Calculated properties

formula  symmetry  case  method  remark  result  lab value
orthorhombic GeSiO₄  Cmmm  biaxial ε_∥ = -3%, (001) plane  GLLB-SC  -  calculated band-gap energy 5.89 eV  -
tetragonal Ni₄CoSi₁₀  I4/mmm  biaxial ε_∥ = -0.5%, (001) plane  PBEsol  -  mean density of states in a window of roughly ±0.4 eV centred on E_F 0.233 states/eV per atom; total energy per atom referenced to zero strain 0.389 meV per atom; average in-plane stress (tensile positive) -0.791 GPa  -
orthorhombic MoW₂O₉  Cmmm  -  PBEsol  -  E_f -2.10 eV atom⁻¹  -
monoclinic VAlSr₄O₈  C2/m  -  HSE06  -  calculated lowest direct bandgap 2.464 eV  -
rutile MgF₂  P4₂/mnm  biaxial ε_∥ = -1%, (001) plane  GW (G0W0 from PBE)  -  calculated lowest direct bandgap 11.48 eV  unstrained MgF2 (P42/mnm): band gap = 12.4 eV (reflectance)
CoRuAl2  P4/mmm  -  PET-OMat-S (machine-learned potential)  without LO-TO splitting  ω_max(Γ) 365 1/cm  -
orthorhombic Ti₃NbSi₂Ge₂  Pmmm  -  PBEsol  -  mean density of states in a window of roughly ±0.2 eV centred on E_F 0.614 states/eV per atom  -
LaLiH2F2  R3m  -  SevenNet-l3i5+D3(BJ) (machine-learned potential)  -  E_f -2.03 eV atom⁻¹  -
orthorhombic HfSr₃F₁₀  Pmmm  -  PBEsol  doubtful  hole effective mass m_h* harmonically averaged over directions 2.916 m_e  -
hexagonal BiSnCu₂  P6̄m2  -  r2SCAN  -  atomic volume 20.1 Å³ per atom  -
WC-type MoP  -  biaxial ε_∥ = -3%, (0001) plane  r2SCAN  -  calculated band-gap energy 0.00 eV  unstrained MoP (P-6m2): band gap = 0 eV (a metal, no gap)
SnSi4C5  R3m  -  revPBE+D3(BJ)  -  electron band mass 0.38 m_e  -
trigonal Al₂GaAs₃  P3m1  -  RPBE  -  atomic volume 24.3 Å³ per atom  -
orthorhombic SnSi₃O₈  Cmmm  -  PBEsol  -  E_f -2.45 eV atom⁻¹  -
rhombohedral In₂Sc₅N₇  R3̄m  biaxial ε_∥ = +0.75%, (0001) plane  r2SCAN  -  electron band mass 0.54 m_e  -
39R-SiC  R3m  +2.25% [0001] uniaxial strain  PBE+D3  -  calculated lowest direct bandgap 3.164 eV  unstrained SiC (cubic, F-43m): smallest direct gap = 6.0 eV (300 K)